When Ba1 Br1 La1 S2 (P4/nmm, tetragonal) is calculated with GGA-PBEsol, the average DOS within approximately ±0.2 eV of the Fermi level is 0.222 states/eV per atom.

We ran SCAN on Cs1 O4 Rb2 Tc1 (I-42m, tetragonal) (remark: doubtful: it includes the strain energy of another functional's geometry) and found that its formation enthalpy is -1.76 eV atom⁻¹.

We ran rVV10 on C₇H₅AtO₂ (P2₁, monoclinic) (remark: doubtful) and found that its effective mass of electrons is 4.24 m_0.

We ran GLLB-SC on Ga2AlPAs2 (Imm2) and found that its theoretical lowest direct bandgap is 2.000 eV.

We ran r²SCAN on F8 Gd1 Li2 Yb1 (I-4, tetragonal) (remark: 4f moments left out) and found that its maximum spin magnetic moment on a single atom is 6.755 μ_B.

When Mn1 Pt1 S2 (R-3m, rhombohedral) is calculated with PET-OMat-S (machine-learned potential), the formation enthalpy is -0.41 eV atom⁻¹.

When Ga2Al5P4As3 (R3m) is calculated with r²SCAN, the hole effective mass (harmonic mean over directions) is 0.316 m_0.

When A15 V₃Rh is calculated with GGA-PBEsol (remark: doubtful), the average DOS within approximately ±0.2 eV of the Fermi level is 0.806 states/eV per atom.

We ran RPA@r2SCAN on Pt1 Ti1 (R-3m, rhombohedral) and found that its total energy with respect to the Pmma structure is 396.6 meV per atom.

We ran r²SCAN on SrZrTeO6 (P312) (at 9 GPa) and found that its theoretical lowest direct bandgap is 3.570 eV.

When B20 manganese silicide (P2₁3, cubic) (uniaxial strain ∥ [001]: +1.5%, transverse dimensions constant) is calculated with r²SCAN, the average DOS within approximately ±0.2 eV of the Fermi level is 0.268 states/eV per atom, the degree of spin polarisation around EF is -42.27 % and the maximum spin magnetic moment on a single atom is 2.297 μ_B. As measured, unstrained MnSi (cubic B20, P213) has an ordered moment of 0.4 μB (for Mn, 0 K).

When C1 Si5 (P2/m, monoclinic) (-2.25% biaxial strain parallel to (001)) is calculated with LDA, the average DOS within approximately ±0.4 eV of the Fermi level is 0.129 states/eV per atom.

We ran LDA on Cd1 Ir2 Sc1 (Fm-3m, cubic) and found that its formation enthalpy is -0.39 eV atom⁻¹.

We ran LDA on dimanganese boride (I4/mcm, tetragonal) (uniaxial strain ε = -1.5% along [100]) and found that its average DOS within approximately ±0.2 eV of the Fermi level is 0.831 states/eV per atom.

We ran SCAN+rVV10 on Se1 V3 (I-42m, tetragonal) (uniaxial strain ε = +4.5% along [001]) and found that its average DOS within approximately ±0.4 eV of the Fermi level is 0.821 states/eV per atom.

We ran TASK on Hg1 S4 Sn1 Tl2 (C2, monoclinic) and found that its effective mass of electrons is 0.54 m_0.

When ordered Sc₀.₂₅In₀.₇₅N (Pm-3m, cubic) is calculated with LDA, the Poisson's ratio (Hill) is 0.261, the polycrystalline longitudinal sound velocity is 6.762 km s⁻¹, the polycrystalline shear wave velocity is 3.846 km s⁻¹ and the Debye temperature from elastic constants is 556.3 K.

We ran r2SCAN0 on Ca3Al3Sn2VO14 (P321) and found that its theoretical lowest direct bandgap is 4.365 eV.

We ran HSEsol on TiPt2S2Se4 (P3m1) (on the lattice of HfPt2S2Se4) and found that its theoretical VBM–CBM gap is 0.46 eV.

When C1 Hf10 Si6 (P-31m, trigonal) is calculated with GGA-PBEsol, the average DOS within approximately ±0.4 eV of the Fermi level is 0.502 states/eV per atom.

We ran HSE on palmierite-type Ba3Nb2O8 (R-3m) (at 4.5 GPa) and found that its atomic volume is 16.5 Å³ per atom. When Ba3Nb2O8 (R-3m) at ambient pressure is measured, the volume is 17.29 Å³/atom (diffraction).

We ran r²SCAN on Cr1 N2 W1 (Pmm2, orthorhombic) (+1.6% biaxial strain parallel to (001)) and found that its average DOS within approximately ±0.2 eV of the Fermi level is 0.672 states/eV per atom, its avg. Fermi velocity vF is 3.185 10⁵ m/s, its ΔE vs. the undeformed cell is 12.28 meV per atom and its mean in-plane stress (negative in compression) is 13.05 GPa.

We ran HSE06+BSE on germanium(II) sulfide (P4/nmm, tetragonal) and found that its median photon energy of the optical transitions is 2.312 eV.

When C₇H₁₀O₅ (P1, triclinic) is calculated with revPBE0, the theoretical lowest direct bandgap is 7.523 eV.